DFT results

Q: What does r2SCAN+rVV10 give for the (11-20) surface of LiGeSbSe3 [P3m1]?
A: The electron affinity (semilocal DFT) is 4.02 eV and the depth of the valence band maximum below the vacuum level in semilocal DFT is 4.80 eV.

Task: estimate the r2SCAN+rVV10, against HSE06's band edges result for a titanium dopant on a copper site in Cu2Ga2Te3S [C2].
Answer: defect donor level below the conduction band edge 0.28 eV, EA − EV 1.20 eV, ionization energy of the deepest defect level, measured from the nearer band edge 0.28 eV, defect-related photoluminescence (PL) peak energy 0.95 eV and classical energy barrier to non-radiative capture at the defect 2.02 eV

Q: What does G0W0 with the Bethe-Salpeter equation (from r2SCAN) give for MgO [Fm-3m]?
A: The calculated optical band gap (G0W0-BSE) is 7.74 eV, the lowest direct exciton energy (G0W0+BSE) is 7.74 eV and the calculated binding energy of the exciton associated with the optical gap is 0.46 eV.
As measured, it has a band gap of 7.83 eV (rock salt).

Q: What does DFT (r2SCAN) give for a neutral barium-site vacancy in BaPtCuAl5 [Imm2] (under barium-rich conditions)?
A: The formation energy E_f is 3.34 eV.

Task: estimate the the study of a defect (r2SCAN, along one configuration coordinate) result for an indium dopant on a vanadium site in Zn4V2O9 [P2_1].
Answer: full width at half-maximum (FWHM) of the defect-related PL band at 300 K 0.56 eV and HR factor of the defect 16.5

Q: What does hybrid DFT (HSE06) give for zinc orthoarsenate (Zn3(AsO4)2) [P2_1/c]?
A: The calculated energy band gap is 4.40 eV.

Q: What does r2SCAN+U give for Ni9O10 [P-1]?
A: The surface oxygen vacancy formation energy is 2.06 eV.

Task: estimate the DFT (r2SCAN) result for a LaAl11(310) slab [I4_1/amd].
Answer: surface energy γ 0.95 J/m²

Task: estimate the r2SCAN+U result for a langasite Ba3Fe3NbSi2O14(11-20) slab (remark: may be polar).
Answer: surface energy γ 1.03 J/m²

Task: estimate the r2SCAN+U result for RbCrUO6 [P2_1/c].
Answer: bulk modulus B 40 GPa

Q: What does DFT (r2SCAN) give for a Sm2CoGa8(001) slab [P4/mmm] (NSP calculation)?
A: The surface energy γ is 0.73 J/m².

Task: estimate the r2SCAN+rVV10 result for GeAsTe2 [P4/mmm].
Answer: total magnetic moment per atom 0.00 μ_B/atom

Q: What does r2SCAN+rVV10 give for Cs4ZrTe4 [P4_2/nmc]?
A: The density is 4.11 g/cm^3, the energy above the lowest-energy combination of other phases is -16 meV atom⁻¹ and the atomisation energy per atom is 3.41 eV per atom.

Q: What does r2SCAN+rVV10 give for Li2SiF6 [P321]?
A: The electron DOS mass is 0.66 mₑ, the density of states effective mass of holes mdh is 18.82 mₑ, the smallest vertical gap to the next band up among states near the conduction band edge is 2.21 eV, the smallest principal value of the conduction-band effective mass tensor is 0.66 mₑ, the m*e along the heaviest axis is 0.68 mₑ and the absolute CBM offset between spin channels is 0.00 eV.

Q: What does r2SCAN+rVV10 give for La12Sn5Se28 [P1]?
A: The formation enthalpy is -1.72 eV per atom.

Q: What does DFT (r2SCAN) give for a Ta3W(114) slab [Immm]?
A: The vacuum work function is 4.18 eV.

Task: estimate the r2SCAN+rVV10 result for Ba2Ge [Pnma].
Answer: formation enthalpy -0.66 eV per atom

Q: What does DFT (r2SCAN) give for MgIrO4 [Cmmm]?
A: The average surface energy γ_avg of the Wulff particle is 1.00 J/m², the percentage area of the main crystallographic form in the equilibrium habit is 41 %, the Wulff shape flatness is 1.59, the elongation of the crystal's equilibrium form is 1.16, the sphericity Ψ of the equilibrium particle shape is 0.87 and the energy of formation of a 5 nm nanocrystal is -1.376 eV per atom.

Q: What does hybrid DFT (HSE06) give for Zn3BeS4 [R3m]?
A: The calculated energy band gap is 3.75 eV.

Q: What does HSE06+D3 give for RhW7S16 [Amm2] (NSP calculation)?
A: The average volume per atom is 16.9 Å3/atom.

Task: estimate the DFT (r2SCAN) result for ScAg3Zn8 [Pm-3m].
Answer: calculated energy band gap 0.00 eV

Task: estimate the DFT (r2SCAN) result for Mg2Pd5Pt4 [P-1].
Answer: calculated energy band gap 0.00 eV

Task: estimate the the study of adsorption in HSE06+D4 (starting from r2SCAN+rVV10's structures) result for a (010) slab of indium niobate (InNbO4) [P2/c].
Answer: HSE06-D4 adsorption energy of CO -0.42 eV

Q: What does DFT (r2SCAN) give for an AcAl12(110) slab [I4/mmm]?
A: The surface energy γ is 1.03 J/m².

Task: estimate the r2SCAN+rVV10 result for SrTiGeO5 [P2_1/c].
Answer: density 4.73 g/cm^3, energy above the lowest-energy combination of other phases 3 meV atom⁻¹ and atomisation energy per atom 6.06 eV per atom

Task: estimate the the study of doping limits (r2SCAN+rVV10, against HSE06's band edges) result for AgCuIn2Sn2S8 [Imm2].
Answer: n-type Fermi-level limit below EC -0.16 eV and p-type Fermi-level pinning energy above the valence-band maximum 0.71 eV

Q: What does r2SCAN+U give for magnesium aluminum oxide spinel [Fd-3m]?
A: The average volume per atom is 9.4 Å3/atom.
Experimentally, it has a volume of 9.42 Å³/atom (diffraction).

Q: What does r2SCAN+DMFT at 600 K, paramagnetic give for BiMgCrO5 [P2_1/c] (double counting: following, kelvin: 600)?
A: The calculated paramagnetic-phase band gap from dynamical mean-field theory is 0.0 eV, the maximum single-axis long-lived local moment of the paramagnetic phase from DMFT is 0.91 μB and the highest DMFT-calculated instantaneous local moment along the quantization axis is 1.78 μB.

Task: estimate the r2SCAN+rVV10 result for a Cs2TiS3(221) slab [Cmcm].
Answer: surface energy γ 0.35 J/m²

Q: What does band alignment in G0W0 (on r2SCAN's bands) give for the (010) surface of K3NaW2O8 [C2/c] (remark: about 0.5 eV less on a face of like energy)?
A: The E_vac − E_VBM at the G0W0 level is 8.88 eV and the electron affinity χ of the lowest-energy surface from G_0W_0 is 1.05 eV.

Q: What does DFT (r2SCAN) give for LaPd6As4 [P-6m2]?
A: The formation enthalpy is -0.62 eV per atom.

Q: What does DFT (r2SCAN) give for a Ca3Cu4Sn4(121) slab [Immm] (remark: on (121))?
A: The r2SCAN E_act for surface dissociation of CO2 (gas-phase initial state) is 0.00 eV.